Q: What does LDA give for rhombohedral AlScN2 in R3m, rhombohedral (at 12 gigapascals)?
A: The volume per atom is 11.3 Å3/atom.

Task: estimate the PET-OMAD-S (machine-learned potential) result for rhombohedral Ga2In3P4Sb in R3m, rhombohedral (remark: without LO-TO splitting).
Answer: highest Γ-point phonon frequency 348 cm⁻¹

Q: What does PBEsol+D3(BJ) give for CdZn2S2Se in R3m?
A: The enthalpy of formation is -0.67 eV per atom.

Task: estimate the rSCAN result for tetragonal BiNbHf2 in P4/mmm, tetragonal (remark: doubtful: it includes the strain energy of another functional's geometry).
Answer: enthalpy of formation -0.17 eV per atom

Q: What does r2SCAN give for tetragonal InTlSeCl6 in I-4, tetragonal (-0.8% strain applied along the [001] axis) (remark: without LO-TO splitting)?
A: The highest Γ-point phonon frequency is 290 cm⁻¹.

Q: What does LDA give for monoclinic InPdAu in C2/m, monoclinic (remark: doubtful: it includes the strain energy of another functional's geometry)?
A: The enthalpy of formation is -0.34 eV per atom.

Q: What does optB88-vdW give for tetragonal OsLaSi3 in I4mm, tetragonal ((001) in-plane biaxial strain of -3%)?
A: The frequency of the lowest Γ-point optical mode (negative values denote imaginary frequencies) is 121.6 cm⁻¹.

Task: estimate the SevenNet-0 (machine-learned potential) result for trigonal Ga2Ru3Mn in P-3m1, trigonal.
Answer: GH 46.91 GPa, isotropic Young's modulus in the Voigt–Reuss–Hill (VRH) scheme 130.2 GPa, elastic stiffness constant C11 273.9 GPa, elastic stiffness constant C12 166.4 GPa, elastic stiffness constant C13 148.9 GPa and elastic stiffness constant C33 267.2 GPa

Task: estimate the r2SCAN result for monoclinic AuAgBaF6 in C2, monoclinic (remark: doubtful).
Answer: electron effective mass m* 2.75 m₀

Q: What does SevenNet-0 (machine-learned potential) give for orthorhombic PdSbAs in Pmn21, orthorhombic (+1.6% equibiaxial strain in (001), other strain components zero) (remark: doubtful: it relaxed to a cell whose proportions differ from the given one's by over 8%; without LO-TO splitting)?
A: The highest Γ-point phonon frequency is 173 cm⁻¹.

Q: What does r2SCAN give for rhombohedral Zn2CuLa in R3m, rhombohedral (in the LaPtZn2 lattice)?
A: The density of states within about 0.2 eV of the Fermi energy is 0.710 states/eV per atom, the average Fermi velocity is 3.713 10⁵ m/s, the intraband plasma frequency ωp (isotropic average) is 4.145 eV, the intraband plasma energy for polarisation parallel to the basal plane is 4.684 eV, the Drude plasma energy ħω_p along the c axis is 2.768 eV and the ⟨ρλ⟩ (orientational average) is 15.45 10⁻¹⁶ Ω m².

Task: estimate the HSEsol result for NbP2 in C2/m (+1% biaxial strain in the (001) plane, other dimensions held).
Answer: computed energy gap 0.00 eV

Task: estimate the PBEsol result for fergusonite lanthanum niobate.
Answer: computed energy gap 3.62 eV
Measurements on it find an optical gap of 4.35 eV (from a fit that allows for excitons, at an unstated temperature, by diffuse reflectance, on a powder).

Task: estimate the r2SCAN result for tetragonal BaSrSi in P42/mmc, tetragonal.
Answer: volume per atom 40.1 Å3/atom

Q: What does PBEsol give for monoclinic Al4Fe6MnHf in C2/m, monoclinic?
A: The volume per atom is 11.9 Å3/atom.

Task: estimate the MACE-MPA-0+D3(BJ) (machine-learned potential) result for rhombohedral TaLaBa2Se6 in R-3, rhombohedral.
Answer: volume per atom 30.0 Å3/atom

Q: What does HISS give for monoclinic Pb6SSe5 in C2/m, monoclinic ((100) in-plane biaxial strain of -0.5%)?
A: The volume per atom is 28.5 Å3/atom.

Task: estimate the PET-OMat-S (machine-learned potential) result for tetragonal AgPt2Ta in I4/mmm, tetragonal (remark: without LO-TO splitting).
Answer: highest Γ-point phonon frequency 188 cm⁻¹

Task: estimate the PBEsol result for orthorhombic MgCaSeS in Amm2, orthorhombic.
Answer: highest Γ-point phonon frequency of the simulation cell 347.9 cm⁻¹

Q: What does PBEsol give for trigonal Al2SrC2 in P-3m1, trigonal (remark: doubtful)?
A: The lattice thermal conductivity κL along c at 300 K is 13.51 W/mK.

Q: What does SG4 give for orthorhombic SnSTe in I212121, orthorhombic (-3% strain applied along the [100] axis)?
A: The computed smallest valence-to-conduction band gap at the same k-point is 0.389 eV.

Q: What does r2SCAN give for Pd3Au in Pmm2?
A: The enthalpy of formation is -0.02 eV per atom.

Task: estimate the PBEsol result for TiPd in Pmma (on the lattice of TiAg) (remark: without LO-TO splitting).
Answer: highest Γ-point phonon frequency 203 cm⁻¹

Task: estimate the r2SCAN result for CsSbCl6 in R-3 (+1.2% biaxial strain in the (0001) plane).
Answer: computed smallest valence-to-conduction band gap at the same k-point 2.523 eV

Task: estimate the rVV10 result for rhombohedral AlSc2LaN4 in R3m, rhombohedral (in the YSc2AlN4 lattice).
Answer: density of states within about 0.2 eV of the Fermi energy 0.051 states/eV per atom

Task: estimate the HSE12s result for monoclinic YLa2Cl3 in C2/m, monoclinic.
Answer: density of states within about 0.4 eV of the Fermi energy 0.617 states/eV per atom

Q: What does HSE06@PBE give for trigonal CdMgSSe in P3m1, trigonal?
A: The computed smallest valence-to-conduction band gap at the same k-point is 2.660 eV.

Task: estimate the HISS result for trigonal NbWTiC3 in P3m1, trigonal.
Answer: compression modulus 354 GPa

Task: estimate the LDA result for cubic Sn4Mn in Im-3m, cubic.
Answer: density of states within about 0.2 eV of the Fermi energy 0.518 states/eV per atom, spin polarization near the Fermi level 10.56 % and maximum site-projected spin moment 3.341 μ_B

Q: What does r2SCAN+D3(BJ) give for rhombohedral In2Sb2S3Se3 in R3m, rhombohedral ((0001) in-plane biaxial strain of -2%)?
A: The out-of-plane strain ε⊥ for the (0001) orientation is 1.960 %.

Task: estimate the r2SCAN result for monoclinic SnSi3 in P2/m, monoclinic.
Answer: GH 51.68 GPa, isotropic Young's modulus in the Voigt–Reuss–Hill (VRH) scheme 126.5 GPa, ν_VRH 0.224, hardness (Vickers, empirical estimate) 7.803 GPa and polycrystalline P-wave velocity 6.359 km s⁻¹

Task: estimate the CAM-B3LYP result for rock-salt quicklime (at 4 gigapascals).
Answer: computed energy gap 8.54 eV
In experiments on CaO (Fm-3m) at ambient pressure, the band gap is 7.0 eV.